DFT results

SiH3BrClF (Pnma) was studied in rVV10, where its volume equals 17.5 Å³ per atom.
Within DFT-LDA, Pd3Ga (P63/mmc) is found to have a density of states within about 0.2 eV of the Fermi level of 0.899 states/eV per atom.
Within GGA-PBEsol, Co4Ga (I4/m) is found to have an elastic constant C44 of 119.1 GPa, a Poisson's ratio (Hill average) of 0.333, a longitudinal speed of sound in a polycrystal of 5.817 km/s, a transverse speed of sound in a polycrystal of 2.914 km/s and an elastic Debye temperature of 439.5 K.
Within GGA-PBEsol, Co4AgFe (Pmm2) is found to have a bulk modulus of 191 GPa.
niobium arsenide (I4$_{1}$md, #109) (using the NbP cell parameters) was studied in GGA-PBEsol, where its elastic constant C44 equals 100.5 GPa, its Poisson's ratio (Hill average) equals 0.316, its longitudinal speed of sound in a polycrystal equals 6.828 km/s, its transverse speed of sound in a polycrystal equals 3.544 km/s and its elastic Debye temperature equals 473.1 K. Experimentally, unstrained NbAs (Weyl semimetal phase, I41md) has a Debye temperature of 450 K (single crystal, calorimetric, thermal relaxation calorimetry).
Within PET-OMAD-S (machine-learned potential), Pt3AgZn2 (P4/mmm) is found to have a volume of 14.5 Å³ per atom.
V$_{4}$PbC$_{2}$As (P$\bar{6}$m2, #187) (using the V$_{4}$GaC$_{2}$As cell parameters) was studied in DFT-LDA, where its calculated band gap equals 0.00 eV.
TlNiInF6 (P312) (on the lattice of TlNiGaF6) was studied in r²SCAN, where its mean distance to the nearest neighbour equals 2.066 Å and its mean distance from the In site to its 6 nearest neighbours equals 2.072 Å.
Tl$_{4}$MnSnF$_{12}$ (thallium manganese tin fluoride) (R$\bar{3}$m, #166) (+1% equibiaxial strain in (0001), other strain components zero) was studied in GGA-PBEsol, where its net magnetic moment equals 0.17 μB per atom.
ordered InP$_{0.4}$Sb$_{0.6}$ (Immm, #71) was studied in GGA-PBEsol, where its density of states within about 0.2 eV of the Fermi level equals 0.514 states/eV per atom.
Within GGA-PBEsol, In$_{2}$HfZrF$_{10}$ (indium hafnium zirconium fluoride) (Cm, #8) (using the In$_{2}$ZrTiF$_{10}$ cell parameters) is found to have a mean distance to the nearest neighbour of 2.071 Å and a mean distance from the Hf site to its 6 nearest neighbours of 2.006 Å.
ScInS$_{2}$ (scandium indium sulfide) (R$\bar{3}$m, #166) was studied in SCAN+rVV10, where its calculated band gap equals 0.61 eV.
Within r²SCAN, MoPtAl intermetallic (Cmmm, #65) is found to have a density of states within about 0.2 eV of the Fermi level of 0.441 states/eV per atom.
Within HSE, Bi2S3 (P31c) is found to have a calculated band gap of 1.76 eV. Experiment gives Bi2S3 (phase not stated) a band gap of 1.3 eV (direct, approximate).
HoBi2O4I (P4/mmm) was studied in r²SCAN, where its volume equals 18.5 Å³ per atom. Experiment gives it a volume of 18.15 Å³/atom (diffraction).
Pd$_{5}$S$_{5}$O$_{3}$ (Cm, #8) (using the Ni$_{5}$S$_{5}$O$_{3}$ cell parameters) was studied in HSEsol, where its density of states within about 0.4 eV of the Fermi level equals 0.190 states/eV per atom.
germania (I4$_{1}$/amd, #141) was studied in rigid-ion Morse (force field), where its energy relative to the C2/m structure equals -84.59 meV/atom.
Hg$_{2}$Zn$_{4}$SeTe$_{5}$ (P3m1, #156) was studied in GGA-PBEsol, where its volume equals 29.0 Å³ per atom.
HfZr2Ni4As4 (Pm) was studied in SevenNet-l3i5 (machine-learned potential), where its volume equals 16.4 Å³ per atom.
Ti4Se3S (C2) was studied in PET-OMat-S (machine-learned potential), where its volume equals 16.7 Å³ per atom.
Within PET-OMat-S (machine-learned potential), Rb$_{2}$GeCl$_{4}$ (C2/m, #12) is found to have a bulk modulus of 16 GPa.
Rb$_{5}$AgO$_{2}$Te (P4/mmm, #123) was studied in GGA-PBEsol, where its formation energy equals -0.98 eV per atom.
NbZn$_{2}$In intermetallic (P4/mmm, #123) was studied in PET-MAD-S 1.6 (machine-learned potential) (remark: without LO-TO splitting), where its highest zone-center phonon frequency equals 232 cm⁻¹.
Within SevenNet-l3i5 (machine-learned potential), Mg2Cd3ZnO6 (P2/m) (-1.5% uniaxial strain along [010], other dimensions held) is found to have an energy relative to the unstrained cell of 1.709 meV/atom and a uniaxial stress, positive in tension of -3.006 GPa.